LDA run on ordered Ge0.8Sn0.2Se0.2Te0.8 (R3m) finished: calculated E_gap = 0.44 eV
HSE06 run on titanium orthosilicate (TiSiO4) (Cmmm), +1.6% (001) biaxial strain finished: calculated E_gap = 2.66 eV
LAK run on La2CH2 (I-4m2), pressure: 4 GPa finished: calculated E_gap = 0.00 eV
PBE+D3 run on ordered AlP0.5As0.5 (P3m1) finished: calculated E_gap = 1.67 eV
PW91 run on YScTa2Ga4As4 (C222), under uniaxial strain of +2% in the [100] direction finished: calculated E_gap = 0.00 eV
HSE06@PBE run on SrZrO3 (P4mm) finished: calculated E_gap = 5.24 eV
PBEsol run on ordered W0.5Mo0.5C (P63/mmc), +1.5% biaxial strain in (0001), no Poisson relaxation finished: calculated E_gap = 0.00 eV; vs expt.: unstrained W0.5Mo0.5C (hexagonal, P-6m2): band gap = 0 eV (a metal, no gap)
PBE run on ThCr2Si2-type BaPd2As2 (I4/mmm), +3.6% biaxial strain in (001), no Poisson relaxation finished: calculated E_gap = 0.00 eV; vs expt.: unstrained BaPd2As2 (I4/mmm): band gap = 0 eV (a metal, no gap)
GW (G₀W₀@PBE) run on CrO3 (Ama2) (remark: doubtful: the step to a band edge, which was taken from another method's bands, may not hold here) finished: calculated E_gap = 3.99 eV; vs expt.: optical gap = 2.0 eV (crystalline)
PBEsol run on LiBiTeO6 (Imma) finished: calculated E_gap = 0.32 eV
LDA run on titanium dioxide (TiO2) (P3221) finished: calculated E_gap = 3.40 eV; vs expt.: TiO2 (anatase, I41/amd): band gap = 3.2 eV (bulk value)
HSE06@PBE run on PbSi5N8 (Pm) finished: calculated E_gap = 2.90 eV